Calculated properties

rhombohedral SnCaSe2 [R-3m, no. 166]
functional: r²SCAN
lowest zone-centre optic mode frequency (negative when imaginary): 50.40 cm^-1

Mg3BeTe4 [P-43m]
functional: LDA
mean high-frequency relative permittivity: 6.147
static refractive index n(0) averaged over directions: 2.479
ne − no: 0.000

monoclinic CH2As4 [Pm, no. 6]
functional: rVV10
V/N: 18.1 A^3/atom

cubic PbNiIrCd [F-43m, no. 216]
functional: PBEsol
density of electronic states g(E) within roughly 0.2 eV on either side of the Fermi level: 0.783 states/eV per atom
⟨vF⟩: 4.256 10⁵ m/s

monoclinic SnSrTe2 [Cm, no. 8]
functional: GLLB-SC
direction-averaged hole mass mh (harmonic mean): 0.184 mₑ

monoclinic SnHf2S4TeSe [Cm, no. 8]
functional: rev-vdW-DF2
density of electronic states g(E) within roughly 0.2 eV on either side of the Fermi level: 0.236 states/eV per atom

tetragonal ordered Ba0.75Ca0.25S [P4/mmm, no. 123], lattice fixed to that of Ba3CaSe4
functional: r²SCAN
lowest zone-centre optic mode frequency (negative when imaginary): -79.77 cm^-1
mean high-frequency relative permittivity: 4.252
static refractive index n(0) averaged over directions: 2.062
ne − no: 0.001

trigonal InLiP [P-3m1, no. 164]
functional: HSE06
V/N: 20.8 A^3/atom

Zr2P2TeSe [Imm2]
functional: r²SCAN
lattice constant a: 3.613 Å
lattice parameter b: 5.153 Å
c lattice constant: 13.26 Å
volumetric mass density: 6.068 g/cm^3
nearest-neighbor distance averaged over all atoms: 2.660 Å

rhombohedral Ti2Ge5C7 [R3m, no. 160]
functional: PBEsol
direction-averaged hole mass mh (harmonic mean): 0.535 mₑ
modulus of rigidity (Hill average): 92.10 GPa
E_VRH: 235.4 GPa
second-order elastic constant C11: 347.1 GPa
second-order elastic constant C12: 103.6 GPa

CaHgSe2 [R-3m]
functional: PBEsol+D3(BJ)
direction-averaged hole mass mh (harmonic mean): 0.339 mₑ

cubic PbPdYLi [F-43m, no. 216], lattice fixed to that of LiYPdSn
functional: LDA
computed lowest direct bandgap: 0.998 eV

orthorhombic Zn2MgTe3 [Cmc21, no. 36]
functional: r²SCAN
lowest zone-centre optic mode frequency (negative when imaginary): 42.01 cm^-1

La2OSe2 [Ibam]
functional: PBEsol
K0: 76 GPa

trigonal As2Se3 [P-3m1, no. 164]
functional: HSE06+D3(BJ)
computed energy gap: 0.92 eV
observed: As2Se3 (amorphous): optical gap = 1.8 eV (bulk glass)

YCuSi [P-6m2]
functional: OFR2
remark: doubtful: it relaxed to a cell whose proportions differ from the given one's by over 8%
V/N: 18.4 A^3/atom
observed: YCuSi (P63/mmc): volume = 18.49 Å³/atom (diffraction)

hexagonal Nb3N [P-6m2, no. 187]
functional: PET-MAD-S 1.6 (machine-learned potential)
lowest zone-centre optic mode frequency (negative when imaginary): -62.48 cm^-1

hexagonal AuAgY2Te [P-6m2, no. 187], external pressure of 1.5 GPa
functional: HSE06
lowest zone-centre optic mode frequency (negative when imaginary): 46.86 cm^-1

hexagonal GaRhTi [P63/mmc, no. 194]
functional: PBEsol
second-order elastic constant C33: 320.4 GPa
second-order elastic constant C44: 34.24 GPa
Drude plasma energy ħω_p averaged over directions: 4.871 eV
Drude ħω_p (ab-plane component): 4.438 eV
c-axis Drude plasma frequency: 5.639 eV
orientationally averaged ρλ figure of merit: 10.24 10⁻¹⁶ Ω m²

cubic GaFe [Pm-3m, no. 221]
functional: HISS
remark: doubtful: the run may have ended in a false, metastable or unconverged electronic or spin state
density of electronic states g(E) within roughly 0.2 eV on either side of the Fermi level: 0.398 states/eV per atom
spin polarisation near the Fermi level: -52.01 %
second-order elastic constant C11: -420.7 GPa
second-order elastic constant C12: 119.2 GPa
second-order elastic constant C44: -339.7 GPa
maximum local spin moment: 2.645 μB

monoclinic TaSi4C3Ge2 [Cm, no. 8]
functional: LDA
density of electronic states g(E) within roughly 0.2 eV on either side of the Fermi level: 0.350 states/eV per atom

rhombohedral Ca2NH [R3m, no. 160]
functional: PET-MAD-S 1.6+D3(BJ) (machine-learned potential)
V/N: 15.9 A^3/atom
observed: Ca2NH (Fd-3m): volume = 16.28 Å³/atom (293 K, diffraction)

La4Se3SCl4 [Pm]
functional: HSE06
computed lowest direct bandgap: 2.212 eV

Ba2HfS2Se2 [I4/mmm], +2.4% biaxial strain in the (001) plane, other dimensions held
functional: rVV10+SOC
E(ε) − E(0): 14.64 meV per atom
average in-plane stress (tensile positive): 3.123 GPa